{"compound": "B2 CoFe", "space_group": "Pm-3m", "method": "PW91", "total magnetic moment per atom [Bohr magnetons per atom]": 2.26, "observed": "saturation moment per atom = 2.4 μB (nearly complete atomic order)"}
{"compound": "beryllium carbide (Be2C)", "space_group": "Fm-3m", "system": "-1.5% uniaxial strain along [111]", "method": "TPSS", "directionally averaged hole effective mass (harmonic mean) [m_0]": 0.314}
{"compound": "Al4PAsSb2", "space_group": "Cm", "system": "-1% biaxial strain in the (100) plane", "method": "PBEsol", "cell volume per atom [Å3/atom]": 25.0}
{"compound": "Cu2TlTe2", "space_group": "I4/mmm", "system": "on the lattice of Cu2TlSe2", "method": "PBEsol", "electronic DOS in a window of about ±0.2 eV centered on the Fermi energy [states/eV per atom]": 0.318, "orientationally averaged unscreened plasma frequency [eV]": 4.258, "intraband plasma energy for polarisation parallel to the basal plane [eV]": 4.692, "intraband plasma frequency ω_p (E ∥ c) [eV]": 3.216, "orientation-averaged ρλ product [10⁻¹⁶ Ω m²]": 19.34, "in-plane ρλ product [10⁻¹⁶ Ω m²]": 15.86}
{"compound": "Au2Pb", "space_group": "Fd-3m", "system": "-1.6% biaxial strain in the (001) plane", "method": "PBEsol", "remark": "doubtful: the k-mesh, or the interpolation on it, may be too coarse", "cell volume per atom [Å3/atom]": 20.7, "observed": "unstrained Au2Pb (Fd-3m): volume = 20.75 Å³/atom (diffraction)"}
{"compound": "LiInOTe", "space_group": "Pmm2", "system": "-0.75% biaxial strain in the (001) plane", "method": "r2SCAN", "remark": "doubtful: it relaxed to a cell whose proportions differ from the given one's by over 8%", "cell volume per atom [Å3/atom]": 21.1}
{"compound": "InGaSSe", "space_group": "P3m1", "system": "+2.4% biaxial strain in the (0001) plane", "method": "r²SCAN+D4", "computed band gap [eV]": 0.63}
{"compound": "Mo2ReS3Se3", "system": "2D sheet", "method": "PBEsol", "remark": "doubtful: the average over energy may be far from the value at the Fermi level itself, and can even change the other way", "electronic DOS in a window of about ±0.2 eV centered on the Fermi energy [states/eV per atom]": 0.708}
{"compound": "lead(II) telluride (PbTe)", "space_group": "P63/mmc", "method": "r²SCAN+rVV10", "ΔE relative to the B1 phase [meV per atom]": 43.52}
{"compound": "Cs2HgGeCl6", "space_group": "Amm2", "system": "+1.5% uniaxial strain along [001]", "method": "PBEsol", "unit-cell parameter a [Å]": 10.43, "b [Å]": 7.439, "c-axis length [Å]": 7.616, "density [g/cm³]": 4.225, "average nearest-neighbour interatomic distance [Å]": 2.763, "shortest Cl–neighbor distance in the first coordination shell [Å]": 2.385}
{"compound": "Al2Ga4P3As3", "space_group": "P1", "system": "-2% uniaxial strain along [010]", "method": "r²SCAN+D3(BJ)-ATM", "cell volume per atom [Å3/atom]": 21.1}
{"compound": "yttrium oxyselenide (Y2O2Se)", "space_group": "P-3m1", "method": "LAK", "CBM effective mass [m_0]": 0.67}
{"compound": "SnSiO4", "space_group": "I41md", "method": "PBE", "CBM effective mass [m_0]": 0.26}
{"compound": "La3Y3TaNbO14", "space_group": "P1", "method": "PBE", "computed band gap [eV]": 3.18}
{"compound": "MgCdZn2O4", "space_group": "P3m1", "system": "P3m1 order with 40% unlike pairs", "method": "SevenNet-0 (machine-learned potential)", "cell volume per atom [Å3/atom]": 13.4}
{"compound": "PdPtNi2", "space_group": "Cmmm", "method": "EAM (force field)", "remark": "without LO-TO splitting", "maximum zone-center phonon frequency (no LO-TO splitting) [1/cm]": 270}
{"compound": "PZO (PbZrO3)", "space_group": "Amm2", "system": "+1% biaxial strain in the (010) plane", "method": "PBEsol", "energy difference ΔE with respect to the unstrained lattice [meV per atom]": 1.693, "mean in-plane stress σ_∥ (positive = tensile) [GPa]": 2.103}
{"compound": "ScGaN2", "space_group": "P3m1", "method": "rSCAN", "remark": "doubtful: it includes the strain energy of another functional's geometry", "ΔE_f [eV atom⁻¹]": -1.22}
{"compound": "vacancy-ordered double perovskite Cs2PtCl6", "space_group": "Fm-3m", "system": "-0.75% biaxial strain in the (001) plane", "method": "PBEsol", "remark": "without LO-TO splitting", "maximum zone-center phonon frequency (no LO-TO splitting) [1/cm]": 334, "observed": "unstrained Cs2PtCl6 (Fm-3m): highest zone-centre phonon = 338.9 cm⁻¹ (low-temperature Raman)"}
{"compound": "Ta2Se5", "space_group": "Pmm2", "method": "PBEsol", "electronic DOS in a window of about ±0.4 eV centered on the Fermi energy [states/eV per atom]": 0.427}
{"compound": "Ba4HfZrPb2O12", "space_group": "P4/mmm", "method": "PBE", "remark": "doubtful: the gap is so narrow that the bands may be inverted", "directionally averaged hole effective mass (harmonic mean) [m_0]": 1.644}
{"compound": "FeCoPdNi", "space_group": "Pmmm", "method": "PET-OMat-S (machine-learned potential)", "ΔE_f [eV atom⁻¹]": -0.03}
{"compound": "GeSi7C8", "space_group": "P3m1", "system": "-1% uniaxial strain along [0001]", "method": "rVV10", "computed band gap [eV]": 2.15}
{"compound": "NbMoO5", "space_group": "Amm2", "method": "HSEsol", "largest single-site spin moment (m_max) [Bohr magnetons]": 0.381}
{"compound": "hexagonal close-packed palladium", "method": "PBEsol", "lowest optical-branch frequency at the BZ center (negative for an imaginary mode) [1/cm]": 68.87}
{"compound": "Zn2GaAl3O8", "space_group": "Cm", "system": "-0.75% biaxial strain in the (001) plane", "method": "PBE", "unit-cell parameter a [Å]": 17.22, "b [Å]": 3.095, "c-axis length [Å]": 5.444, "density [g/cm³]": 4.709, "average nearest-neighbour interatomic distance [Å]": 1.919, "shortest Al–neighbor distance in the first coordination shell [Å]": 1.759}
{"compound": "FeNi", "space_group": "Pm-3m", "method": "PW91", "total magnetic moment per atom [Bohr magnetons per atom]": 1.78, "observed": "Fe0.5Ni0.5 (alloy, Fm-3m): saturation moment per atom = 1.69 μB (experimental value quoted from Swartzendruber et al.)"}
{"compound": "Pt2NiAg2Cu7", "space_group": "Pmmm", "system": "at 16 GPa", "method": "PBEsol", "cell volume per atom [Å3/atom]": 11.9}
{"compound": "cubic ferroferric oxide", "system": "+2% uniaxial strain along [001]", "method": "PBEsol", "electronic DOS in a window of about ±0.4 eV centered on the Fermi energy [states/eV per atom]": 0.500, "degree of spin polarisation around E_F [%]": -65.35, "largest single-site spin moment (m_max) [Bohr magnetons]": 3.486, "energy difference ΔE with respect to the unstrained lattice [meV per atom]": 1.686, "σ (uniaxial, tension positive) [GPa]": 2.870, "observed": "unstrained Fe3O4 (Fd-3m): ordered moment = 3.82 μB (single crystal, for Fe, 298 K, A (tetrahedral) site, 1.2% Ti, room temperature uncertain)"}
{"compound": "Rb2MnNiF6", "space_group": "R3m", "method": "PBE+U", "cell volume per atom [Å3/atom]": 16.2}
{"compound": "MgZn5O6", "space_group": "P31m", "system": "+1% biaxial strain in the (10-10) plane", "method": "PBEsol", "cell volume per atom [Å3/atom]": 12.0}
{"compound": "CsLaVO4", "space_group": "P4/nmm", "method": "r2SCAN", "largest single-site spin moment (m_max) [Bohr magnetons]": 0.950}